First-principles data

DFT (PBEsol) predicts that Al2PAs in P-4m2 has a calculated band-gap energy of 1.11 eV.
PBE+D3(BJ) predicts that LiC in Immm ((001) plane strained biaxially by +1.5%) has a minimum optical phonon frequency ω_min at the Γ point (imaginary modes negative) of 301.1 1/cm.
DFT (PBE) gives HfSi6C7 in R3m a CBM effective mass of 1.05 m_0.
PBEsol0 predicts that wurtzite InN in P6_3mc has a calculated minimum direct band gap of 1.024 eV. Experiment gives it a band gap of 0.7 eV (300 K, direct).
DFT (PBEsol) predicts that FeNi4CuS8 in F-43m has a DOS near EF (about ±0.4 eV) of 0.580 states/eV per atom.
HSE06@PBE predicts that WMo3S8 in Pmm2 ((010) plane strained biaxially by +1.6%) has a calculated minimum direct band gap of 1.966 eV.
PBE+SOC gives MoAlN2 in P-3m1 (under 3 GPa) a DOS near EF (about ±0.2 eV) of 0.276 states/eV per atom and a mean magnitude of the group velocity on the Fermi surface of 6.554 10⁵ m/s.
DFT (PBE) predicts that RuTiHf2N4 in Pmmm has a unit cell dimension a of 3.162 angstrom, a lattice parameter b of 4.445 angstrom, a c-axis length of 6.171 angstrom, a ρ of 10.76 g cm⁻³, an average distance from each atom to its closest neighbor of 2.186 angstrom and a minimum first-shell coordination distance d_min of Hf of 2.186 angstrom.
SevenNet-l3i5+D3(BJ) (machine-learned potential) predicts that Ba2HfZrO6 in P4/mmm has a formation energy from the elements of -3.40 eV atom⁻¹.
optB88-vdW gives PtFe2Ru in P4/mmm ((001) plane strained biaxially by +1%) a net magnetic moment μ of 0.00 μ_B/atom.
DFT (PBE) predicts that PtCoO2 in R-3m (remark: doubtful) has a DOS near EF (about ±0.2 eV) of 0.141 states/eV per atom and a mean magnitude of the group velocity on the Fermi surface of 5.956 10⁵ m/s.
PBE+D3(BJ) gives ReMo3S4Se4 in P-6m2 (+2% biaxial strain parallel to (0001), zero out-of-plane strain) an average distance from each atom to its closest neighbor of 2.462 angstrom, a minimum first-shell coordination distance d_min of S of 2.392 angstrom and a d_max from S to its first coordination shell of 2.426 angstrom.
DFT (r2SCAN) predicts that NiFe3B2 in Cmcm ((001) plane strained biaxially by -2%) has a DOS near EF (about ±0.4 eV) of 0.488 states/eV per atom, a spin polarization near EF of -36.14 %, a largest local spin magnetic moment μ_spin of 2.493 Bohr magnetons, an E(ε) − E(0) of 10.27 meV/atom and an avg. in-plane stress (+ = tension) of -9.599 GPa.
DFT (PBE) gives Hf5CN4 in R-3m a DOS near EF (about ±0.2 eV) of 0.298 states/eV per atom.
DFT (r2SCAN) gives YIn3Sc4N8 in Pm a minimum first-shell coordination distance d_min of In of 2.276 angstrom and a d_max from In to its first coordination shell of 2.372 angstrom.
SevenNet-l3i5 (machine-learned potential) predicts that NaBaZrBiO6 in F-43m has a formation energy from the elements of -2.15 eV atom⁻¹.
DFT (PBEsol) predicts that ZnLiPS4 in I-4 (-4.5% biaxial strain parallel to (001), zero out-of-plane strain) (remark: without LO-TO splitting) has a highest Γ-point phonon frequency of 560 1/cm.
DFT (LDA) predicts that PtCo in Pm-3m has a net magnetic moment μ of 1.06 μ_B/atom. When PtCo (tetragonal, P4/mmm) is measured, the saturation moment per atom is 1.18 μB (low temperature).
GLLB-SC gives Al3YO6 in R3 (uniaxially strained by +2.4% along [0001]) (remark: doubtful) a directionally averaged hole effective mass (harmonic mean) of 2.294 m_0.
MACE-MPA-0 (machine-learned potential) gives B2 RuHf (remark: without LO-TO splitting) a highest Γ-point phonon frequency of 146 1/cm.
PBE+D3(BJ) gives AlGaLaSb3 in P3m1 a directionally averaged hole effective mass (harmonic mean) of 0.179 m_0.
GW (G₀W₀@PBEsol) gives ZnCdBeSe3 in P3m1 a calculated band-gap energy of 1.99 eV.
DFT (PBE) predicts that SnAuTeSe in R3m has a minimum optical phonon frequency ω_min at the Γ point (imaginary modes negative) of 70.87 1/cm.
MACE-MPA-0 (machine-learned potential) predicts that VW2HfO8 in P2/m has a polycrystalline shear modulus in the Voigt-Reuss-Hill approximation of 70.57 GPa and a VRH-averaged elastic modulus E of 186.3 GPa.
r2SCAN+D3(BJ) gives PbCsIBr2 in P4/mmm (remark: doubtful: it includes the strain energy of another functional's geometry) a formation energy from the elements of -1.56 eV atom⁻¹.
DFT (PBE) predicts that SnAuCuPd in F-43m (under 5 GPa) has an atomic volume of 16.2 Å³/atom.
PBE+D3(BJ) predicts that ZnSn2CdO4 in I4mm has a CBM effective mass of 0.49 m_0.
DFT (PBEsol) predicts that NiRuGe2 in P2_1/m ((001) plane strained biaxially by -1.2%) has an atomic volume of 13.7 Å³/atom.
BLYP gives B20 NiSi in P2_13 a Voigt-Reuss-Hill Poisson ratio ν_VRH of 0.421, a vL (polycrystal) of 5.576 km s⁻¹, a transverse acoustic velocity vT in polycrystalline form of 2.056 km s⁻¹ and a Debye temperature derived from elastic moduli of 302.1 K. In experiments on NiSi (Pnma), the Debye temperature is 497 K (single crystal, calorimetric, T^3 term of the low-temperature specific heat).
WC gives Pb5CdS6 in C2/m (remark: doubtful) a CBM effective mass of 0.20 m_0.
mBJ predicts that AlB4N5 in Cm (remark: doubtful) has a directionally averaged hole effective mass (harmonic mean) of 1.155 m_0.
DFT (PBEsol) predicts that MnCrSb2 in Pnnm (fixed CrMnAs2 cell) has a DOS near EF (about ±0.2 eV) of 0.739 states/eV per atom, a spin polarization near EF of -21.34 % and a largest local spin magnetic moment μ_spin of 1.862 Bohr magnetons.